Simulation summary

Task: estimate the r2SCAN+rVV10 result for orthorhombic strontium indium phosphide (Sr3InP3) (space group Pnma, no. 62).
Answer: volume 27.4 Å³ per atom
Experimentally, it has a volume of 27.47 Å³/atom (diffraction).

Task: estimate the DFT (r2SCAN) result for monoclinic samarium magnesium platinum oxide (Sm2MgPtO6) (space group P21/c, no. 14) (remark: 4f moments left out).
Answer: magnetic moment 0.00 μB per atom

Task: estimate the DFT (PBEsol) result for the orthorhombic Ca-Mg-Zn compound CaMg4Zn (012) surface (space group Pmma, no. 51).
Answer: surface energy 0.79 J/m²

Q: What does DFT (r2SCAN) give for orthorhombic Hg2SiO4 (space group Pnma, no. 62) (gap: HSE06, wavelength: 589, thickness: 500)?
A: The calculated Kane energy of the transition across the least direct gap is 0.00 eV.

Q: What does r2SCAN+U give for orthorhombic magnesium molybdenum oxide (MgMo2O5) (space group Cmcm, no. 63)?
A: The density is 4.89 g/cm³ and the energy above competing phases is 95 meV/atom.

Task: estimate the Boltzmann transport at a constant relaxation time (r2SCAN's bands fitted to HSE06's, without spin-orbit coupling) result for Pb2Sb2Te4S (space group P-3m1) (temperature: 600, bands: hse06, doping: 19).
Answer: Seebeck coefficient with 10¹⁹ electrons per cm³ at 600 K from the bands alone -331 μV/K, conductivity mass with 10¹⁹ electrons per cm³ at 600 K 0.22 mₑ, complexity factor with 10¹⁹ electrons per cm³ at 600 K 5.1, peak power factor with electrons at 600 K for 10 fs 47.3 μW/(cm K²), peak power factor with electrons at 600 K for 10 fs along the best axis 49.6 μW/(cm K²) and ratio of the best axis's peak power factor with electrons at 600 K to the worst axis's at that doping 1.2

Q: What does hybrid DFT (HSE06) give for tetragonal mercury zinc sulfide (Hg3ZnS4) (space group I-42m, no. 121)?
A: The calculated least direct gap is 1.01 eV.

Task: estimate the DFT (r2SCAN) result for monoclinic lithium manganese oxide (LiMn3O6) (space group C2/m, no. 12).
Answer: formation energy -2.06 eV per atom

Task: estimate the DFT (r2SCAN) result for hexagonal Y-Pt-In compound YPt2In (space group P63/mmc, no. 194).
Answer: density 12.21 g/cm³, energy above competing phases -30 meV/atom and states at Fermi level 0.56 per eV per atom

Task: estimate the r2SCAN+rVV10 result for orthorhombic cesium zinc iodide (CsZnI3) (space group Cmc21, no. 36).
Answer: magnetic moment 0.00 μB per atom

Task: estimate the HSE06, on the structure from r2SCAN+rVV10 result for ThO2 (space group Fm-3m).
Answer: electronic permittivity in HSE06 4.27
Measurements on ThO2 (Fm-3m) find an electronic permittivity of 4.3 (square of refractive index above lattice frequencies).

Q: What does DFT (r2SCAN) give for the (100) surface of Ni2Pd3 (space group C2/c)?
A: The work function is 4.82 eV.